DFT results

Formula, Space group, System, Method, Cell volume per atom [Å^3/atom], lab value
CrAlSi2, P42/mnm, -, DFT (r2SCAN), 14.8, -
ScRh6GeP3, P-6, -, DFT (r2SCAN), 14.4, -
SrB4O7, C2, -, DFT (r2SCAN), 8.4, SrB4O7 (Pmn21): volume = 8.37 Å³/atom (diffraction)
Na₄Si₂As₂O₃, "P321, No. 150", -, DFT (PBE), 19.1, -
enargite-type Cu₃PS₄, -, -, hybrid DFT (HSE06), 17.6, volume = 17.52 Å³/atom (diffraction)
AlPtRh₄Mn₂B₂, "P4/mbm, No. 127", without spin polarization, DFT (r2SCAN), 11.9, -
Cs2AgIBr2, Cmc21, -, HSEsol, 48.3, -
MgFeCo2, Fm-3m, -, DFT (PBE), 12.3, -
LaCa₃SbTe₃, "P4₂/mcm, No. 132", -, DFT (r2SCAN), 33.4, -
ThNiAl intermetallic, "P-62m, No. 189", -, DFT (r2SCAN), 19.3, -
ScHoO₂Cl₂, "Pmmn, No. 59", -, r2SCAN+rVV10, 18.0, -
Nb₉O₁₈I₁₀, "C2/m, No. 12", without spin polarization, r2SCAN+rVV10, 22.5, -
thallium fluoride (TlF), "I-43m, No. 217", -, DFT (PBE), 20.8, TlF (Pma2): volume = 21.63 Å³/atom (diffraction)
strontium zinc nitride (SrZn₂N₂), "Pnma, No. 62", -, DFT (r2SCAN), 13.2, -
beryllium manganese oxide (BeMn₃O₄), "P-43m, No. 215", -, r2SCAN+U, 11.2, -
SnBr2, Pmn21, -, r2SCAN+rVV10, 33.8, -
sodium tantalum sulfide (NaTaS₃), "Cmcm, No. 63", -, rev-vdW-DF2, 19.4, -
SiOS, "Cmc2₁, No. 36", -, r2SCAN+D4, 18.3, -
BaPtF5, P-1, -, DFT (r2SCAN), 15.8, -
WZn₂Te₂Cl₄, "R3m, No. 160", -, r2SCAN+rVV10, 22.8, -
AlLuO₃ perovskite, -, -, DFT (PBE), 10.2, -
As₂O₃, "C2, No. 5", -, r2SCAN+D4, 16.8, "As2O3 (P21/c): volume = 16.34 Å³/atom (298 K, diffraction)"
Tl2Hg3Se3S, Cc, -, r2SCAN+rVV10, 27.2, -
lutetium gallium oxide (Lu₃GaO₆), "Cmc2₁, No. 36", -, DFT-LDA, 12.0, -
silver copper ruthenium oxide (AgCuRu₂O₆), "Immm, No. 71", -, DFT (r2SCAN), 10.4, -
CoTeCl, "P6₃/mmc, No. 194", -, r2SCAN+rVV10, 22.6, -
double perovskite ReMn₂CoO₆, -, -, r2SCAN+U, 10.7, -
cesium rhenium fluoride (CsReF₅), "C2/m, No. 12", -, DFT (r2SCAN), 17.6, -
thorium osmium oxide (ThOs₂O₆), "P2₁/m, No. 11", -, DFT (r2SCAN), 12.3, -
cesium tantalum selenide (CsTaSe₃), "P6₃/mmc, No. 194", -, HSEsol, 29.6, -
Li2Sn, P6/mmm, -, DFT (r2SCAN), 18.7, -
hexagonal ZrBaSe₃, "P6₃/mmc, No. 194", -, DFT (PBE), 28.9, -